Computed values

Within GGA-PBEsol, NiScLiGe (F4̄3m) is found to have a volume of 13 Å³ per atom. Within GGA-PBEsol, CuTiP2 (P4/nmm) is found to have a volume of 13 Å³ per atom. Within PET-OMAD-S (machine-learned potential), Al₂In₃Sc₃N₈ (P2/m) is found to have a volume of 11 Å³ per atom. BaSr3Zn2 (P4mm) was studied in HSE06 hybrid DFT, where its volume equals 40 Å³ per atom. hexagonal Na₃Sb (P6₃/mmc) was studied in WC, where its volume equals 29 Å³ per atom. As measured, it has a volume of 29.48 Å³/atom (diffraction). Within r²SCAN+D3(BJ), alpha-O is found to have a volume of 18 Å³ per atom. AlIn₂P₂As (P3m1) (biaxially strained by +1% in the (0001) plane) was studied in N12, where its volume equals 24 Å³ per atom. Within r²SCAN+D4, chalcopyrite GaLiSe₂ is found to have a volume of 23 Å³ per atom. Experimentally, GaLiSe2 (Pna21) has a volume of 22.98 Å³/atom (diffraction). SnSi₅C₆ (C222) was studied in GGA-PBEsol, where its volume equals 11 Å³ per atom. Within PET-OMAD-S (machine-learned potential), CdZn2Se3 (Imm2) (at 2 GPa) is found to have a volume of 23 Å³ per atom. AuRb₂Cl (P4/mmm) was studied in GGA-PBEsol, where its volume equals 31 Å³ per atom. Ta2Al (P63/mmc) was studied in r2SCAN meta-GGA, where its volume equals 17 Å³ per atom.